First-principles data

Formula, Space group, System, Method, Remark, Result, measured
Sr₃InO, Pm3̄m, (001)-plane biaxial strain: +2%, GGA-PBEsol, without LO-TO splitting, highest zone-center phonon 269 cm⁻¹, -
NaMoAl₂F₆, Fm3̄m, with the lattice vectors of NaMoTl₂F₆, HSE, without LO-TO splitting, highest zone-center phonon 523 cm⁻¹, -
CdZnSe₂, P3m1, -, HISS, -, calculated smallest direct gap 2.067 eV, "CdZnSe2 (alloy, F-43m): band gap = 2.1 eV (experimental value quoted from Adachi's 2009 compilation)"
SnPtS₂Se₂, P3̄m1, -, HSE06+D3(BJ), -, calculated smallest direct gap 1.729 eV, -
CsRbTl2Hg2S4, P2, -, r²SCAN, -, mean electronic relative permittivity 4.593; long-wavelength refractive index (mean over directions) 2.143, -
WSSe, P-3m1, -2.4% biaxial strain in the (0001) plane, evGW0@r2SCAN, -, calculated smallest direct gap 2.660 eV, "WSSe (alloy, P63/mmc): optical gap = 1.77 eV (1 layer, micro-photoluminescence peak)"
SrAgZn₂Ga, Imm2, with the lattice vectors of SrMgZn₂Ga, r2SCAN+SOC, -, density of states within about 0.2 eV of the Fermi level 0.523 states/eV per atom, -
Mg5CdSe6, P31m, -, GGA-PBEsol, -, volume 26.5 Å³ per atom, -